formula & symmetry & system & theory & remark & result & expt. \\
\hline
lanthanum yttrium lutetium oxide (LaYLu₂O₆) & Pm, #6 & - & r2SCAN & - & electron effective mass 0.65 m_e & - \\
MgBr2 & - & sheet & PET-OMat-S (machine-learned potential) & - & lowest optical phonon at the zone centre (negative if imaginary) 86.41 cm⁻¹ & - \\
C15 Be₂Ti & - & at 9 GPa & PW91 & - & density of states within about 0.2 eV of the Fermi level 0.452 states/eV per atom; spin polarisation near the Fermi level 13.37 %; largest spin moment on one atom 0.829 μB & - \\
B20 MnSi & P2₁3, #198 & -2.25% biaxial strain in the (001) plane, other dimensions held & PBEsol & - & mean distance to the nearest neighbour 2.230 Å; shortest distance from Mn to its first shell of neighbours 2.230 Å; longest distance from Mn to its first shell of neighbours 2.730 Å & - \\
MoSi₇C₈ & R3m, #160 & - & r2SCAN & - & density of states within about 0.4 eV of the Fermi level 0.114 states/eV per atom & - \\
barium titanium niobium oxide (Ba₂TiNbO₆) & P4/mmm, #123 & - & MACE-MPA-0 (machine-learned potential) & without LO-TO splitting & highest zone-center phonon 463 cm-1 & - \\
cubic SrZrO₃ & - & - & SevenNet-l3i5 (machine-learned potential) & - & volume 14.8 Å³/atom & SrZrO3 (Pnma): volume = 13.79 Å³/atom (diffraction) \\
Pd & - & -1% biaxial strain in the (001) plane & r2SCAN & - & density 11.89 g/cm³; mean distance to the nearest neighbour 2.736 Å; shortest distance from Pd to its first shell of neighbours 2.736 Å; longest distance from Pd to its first shell of neighbours 2.772 Å; strain normal to the (001) plane 1.567 % & unstrained Pd (cubic, Fm-3m): density = 12.02 g/cm³ (293 K) \\
Zr₂N₂ClBr & Pmm2, #25 & - & PBE+D3(BJ) & - & theoretical band gap 1.83 eV & - \\
Ag3Cu2NiSn2 & Pmm2 & -2.25% biaxial strain in the (001) plane & r²SCAN+rVV10 & - & theoretical band gap 0.00 eV & - \\
cesium rubidium zirconium fluoride (CsRbZrF₆) & P3m1, #156 & - & PBE & - & volume 19.9 Å³/atom & - \\
Sb₂Se₂Te & R3̄m, #166 & - & PBE+D3 & - & formation energy -0.18 eV/atom & - \\